DFT results

1. Li2PbGeS4 (I-42m): GGA-PBEsol average volume per atom 20.3 Å3/atom
2. PtHg2 (P4/mmm): BEEF-vdW average volume per atom 24.1 Å3/atom [experiment: volume = 21.33 Å³/atom (diffraction)]
3. L21 Ru2MnGa: optB88-vdW average volume per atom 13.4 Å3/atom
4. PdIn (Pm-3m): r²SCAN average volume per atom 17.4 Å3/atom
5. LaRh (Cmcm): vdW-DF-cx average volume per atom 22.7 Å3/atom
6. Pd3Si (Pnma): HSEsol average volume per atom 14.1 Å3/atom
7. Sc5Ge3 (P63/mcm): HSEsol average volume per atom 19.6 Å3/atom
8. CaCuP2O7 (P21/c): r2SCAN0 average volume per atom 11.7 Å3/atom [experiment: volume = 11.77 Å³/atom (diffraction)]
9. D8m Mo5Si3: HSEsol average volume per atom 13.8 Å3/atom [experiment: volume = 14.17 Å³/atom (diffraction)]
10. B27 TiSi: revPBE average volume per atom 15.2 Å3/atom
11. C40 NbSi2 (P6222): AM05 average volume per atom 14.3 Å3/atom [experiment: volume = 14.60 Å³/atom (diffraction)]
12. Ag2WO4 (Pnn2): revTPSS average volume per atom 13.5 Å3/atom
13. antifluorite K2Te: revPBE+D3 average volume per atom 44.3 Å3/atom [experiment: volume = 45.15 Å³/atom (diffraction)]
14. ilmenite-type CoTiO3: optB86b-vdW average volume per atom 10.1 Å3/atom [experiment: volume = 10.27 Å³/atom (diffraction)]
15. Ir2S3 (Pbcn): revPBE average volume per atom 16.2 Å3/atom
16. ZnWO4 (P2/c): PBE0 average volume per atom 11.0 Å3/atom [experiment: volume = 11.03 Å³/atom (diffraction)]